Calculated properties

Crystal & Space group & System & observed & Method & Result \\
\hline
Ag1 Co1 & P$\bar{3}$m1 & Ag-site Cd (site 3 of 3), with 4.17% cadmium & - & PBEsol & a 2.683 Å; lattice constant c 26.34 Å; mean dopant–neighbour distance over the 12 closest atoms 2.774 Å; volume change per atom 0.339 % \\
ordered W$_{0.6}$Mo$_{0.4}$SSe & Cm & - & - & r²SCAN+D3(BJ) & a 12.89 Å; b-axis length 3.235 Å; lattice constant c 14.56 Å \\
Pt9Sn2Sb & P4/mmm & - & - & r2SCAN & a 4.037 Å; lattice constant c 12.09 Å \\
Cu2 Ge1 K2 S4 & P2/c & - & - & r2SCAN & a 7.077 Å; b-axis length 5.339 Å; lattice constant c 11.11 Å \\
CsCl-type TiCo & - & - & a = 3 Å (cP2) & r2SCAN & a 2.989 Å \\
Pt6AgSn & P4/mmm & Mg substituting for Ag, 1 in 4 & - & r2SCAN & a 4.007 Å; lattice constant c 7.925 Å; mean dopant–neighbour distance over the 12 closest atoms 2.792 Å; volume change per atom -0.340 % \\
2H-NbS2 & P63/mmc & Ce substituting for Nb, 25% Ce & - & r²SCAN+D3(BJ) & a 3.434 Å; lattice constant c 12.09 Å; mean dopant–neighbour distance over the 6 closest atoms 2.653 Å; volume change per atom 7.397 % \\
Ca2 In9 La1 & P4/mmm & Ca-site Sr, 1/4 substitution & - & r2SCAN & a 4.744 Å; lattice constant c 14.13 Å; mean dopant–neighbour distance over the 12 closest atoms 3.367 Å; volume change per atom 1.532 % \\
S2 Se2 Ta1 W1 & R3m & Se-site Te (next to 3 W), 1/8 substitution & - & r²SCAN+D3(BJ) & a 3.326 Å; lattice constant c 38.01 Å; mean dopant–neighbour distance over the 3 closest atoms 2.713 Å; volume change per atom 1.808 % \\
wurtzite-stannite Cu2ZnGeS4 & Pmn21 & - & a = 7.509, b = 6.479, c = 6.192 Å (powder, on the paper's own axes) & r2SCAN & a 7.413 Å; b-axis length 6.482 Å; lattice constant c 6.170 Å \\
TiPtS4 & P-3m1 & In substituting for Ti, 1 in 4 & - & rev-vdW-DF2 & a 3.554 Å; lattice constant c 10.35 Å; mean dopant–neighbour distance over the 6 closest atoms 2.595 Å; volume change per atom -0.138 % \\
Al2 C2 Cr1 Hf3 & P3m1 & C-site Si (next to 3 Cr and 3 Hf), 1/8 substitution & - & r2SCAN & a 3.254 Å; lattice constant c 13.83 Å; mean dopant–neighbour distance over the 6 closest atoms 2.459 Å; volume change per atom 2.498 % \\
Sn1 Ta3 & Pm$\bar{3}$n & Sn-site Co, with 6.25% cobalt & - & r2SCAN & a 5.279 Å; mean dopant–neighbour distance over the 12 closest atoms 2.871 Å; volume change per atom -0.876 % \\
chalcostibite CuSbS2 & Pnma & Ag substituting for Sb, 1 in 8 & - & r2SCAN & a 6.116 Å; b-axis length 3.768 Å; lattice constant c 14.55 Å; mean dopant–neighbour distance over the 3 closest atoms 2.480 Å; volume change per atom -0.244 % \\
Mn5Si3-type pentatitanium trisilicide & - & Si-site Cd, 1/12 substitution & - & r2SCAN & a 7.483 Å; lattice constant c 5.150 Å; mean dopant–neighbour distance over the 11 closest atoms 2.798 Å; volume change per atom 1.784 % \\
Bi1 Se3 Te4 Y8 & R$\bar{3}$m & - & - & r2SCAN & a 8.519 Å; lattice constant c 21.10 Å \\